Calculated properties

With r²SCAN+rVV10, we obtain for CoCr8 (I4/mmm) a density of states within about 0.2 eV of the Fermi energy of 0.786 states/eV per atom, a spin polarization near the Fermi level of 18.05 % and a maximum site-projected spin moment of 1.720 μ_B.
With r²SCAN, we obtain for a neutral F vacancy (Vac_F) (site 1 of 2) in RbH4VO2F4 (C2/c) (24-atom cell, chemical potentials of the pure elements) an E_f of 5.4 eV.
Calculations on a neutral Ta vacancy (V_Ta) in Rh3Nb2Ta (P4/mmm) (cell size N_atoms = 24) with r²SCAN yield a density of states within about 0.4 eV of the Fermi energy of 0.724 states/eV per atom.
With r²SCAN, we obtain for an Al-for-Sc substitution (Al_Sc) (6-fold site) in Sc7Cl12 (R-3) (site fraction 1/14) a density of states within about 0.4 eV of the Fermi energy of 0.684 states/eV per atom.
Calculations on neutral antisite In on the Ir sublattice (In_Ir) (14-fold site) in In4RhIr3 (I4/mmm) (cell size N_atoms = 32) with r²SCAN yield a density of states within about 0.4 eV of the Fermi energy of 0.495 states/eV per atom.
Calculations on a N-for-O substitution (N_O) in FeRuBa2O6 (Fm-3m) (site fraction 1/24) with PBEsol (remark: not the ground state; doubtful) yield a substitution energy E_sub of 2.8 eV.
Calculations on GaAlIn4P4Sb2 (Cm) with PET-OMAD-S (machine-learned potential) yield a Voigt–Reuss–Hill shear modulus of 28.71 GPa, an isotropic Young's modulus in the Voigt–Reuss–Hill (VRH) scheme of 74.16 GPa, an ω_max(Γ) of the simulation cell of 415.6 1/cm, an alloy formation enthalpy from the Imm2 parent compounds In2AlP2Sb and In2GaP2Sb of 0.223 meV/atom, a ν_H of 0.292 and a Vickers hardness H_V from an empirical formula of 4.335 GPa.
Calculations on the (10-10) surface of MgCuAs (P63mc) (17.7 Å film) with vdW-DF yield a theoretical E_gap of 0.0 eV.
Calculations on a neutral Pt vacancy (V_Pt) in Ga2Pt2YSr (C2/m) (24-atom cell, chemical potentials of the pure elements) with PBEsol yield an E_f of 2.5 eV.
With PBEsol, we obtain for Sn3As2S6 (P-3) an elastic stiffness constant C44 of 20.75 GPa, a ν_H of 0.359, a polycrystalline longitudinal sound velocity of 3.536 km s⁻¹, a S-wave velocity of the polycrystalline material of 1.659 km s⁻¹ and a Θ_D (elastic) of 191.2 K.
With LDA, we obtain for a (100)-oriented surface of UAsS (I4/mmm) (film thickness 7.6 Å) a specific surface energy of 1.2 J/m2.
With PBEsol, we obtain for a (100)-oriented surface of CrHfSi (Pnma) (film thickness 13.3 Å) a theoretical E_gap of 0.0 eV.
With HSE06, we obtain for a neutral Cu vacancy (V_Cu) (site 2 of 2) in Cu3TiS4 (I-42m) (32-atom cell, chemical potentials of the pure elements) (remark: doubtful: it includes the strain energy of another functional's geometry) an E_f of 2.0 eV.
Calculations on a (110)-oriented surface of AlPtMnTi (F-43m) (film thickness 6.3 Å) with r²SCAN yield a specific surface energy of 1.6 J/m2.
With HISS, we obtain for a (11-20)-oriented surface of AgLiC2 (P-6m2) (film thickness 3.8 Å) a theoretical E_gap of 4.2 eV.
With SG4, we obtain for a neutral interstitial H atom (H_i) in Pd8Sc2Te (P4/mmm) (33-atom cell, chemical potentials of the pure elements) (remark: doubtful: it includes the strain energy of another functional's geometry) an E_f of -0.1 eV.
Calculations on triclinic WCuO4 with HSE06 (remark: not the ground state) yield a volume per atom of 11 Å^3/atom. Measurements on WCuO4 (P-1) find a volume of 11.02 Å³/atom (diffraction).
With BEEF-vdW, we obtain for the (110) surface of Ti3RuPd4 (P4/mmm) (6.7 Å film) a density of states within about 0.2 eV of the Fermi energy of 0.958 states/eV per atom.
With r²SCAN, we obtain for Rh12Zr3Sc (P4/mmm) a lattice parameter a of 3.920 Å and a length of lattice vector c of 15.70 Å.
With sX-LDA, we obtain for a two-dimensional crystal of AsP5 (Cm) (3 ML) a theoretical lowest direct bandgap of 0.785 eV.
Calculations on Ta2Al2Mg4SeN7 (Cm) (closely spaced dopants) with r²SCAN yield a minimum Se–Se separation of 3.167 Å.
With r²SCAN+D3(BJ)-ATM, we obtain for a Ge-for-Sb substitution (Ge_Sb) in Cu2Ba3Cs2Sb2S10 (P-1) (site fraction 1/4) a total spin moment m_s of the cell of 1 μ_B and a maximum site-projected spin moment of 0.143 μ_B.
Calculations on a sheet of Sn2GeS2Se4 (C2/m) (1 layer) with rVV10 yield a cleaving energy of 0.4 J/m2.
Calculations on NbTaK2O6 (Fm-3m) with vdW-DF-cx yield a K_0 of 192 GPa.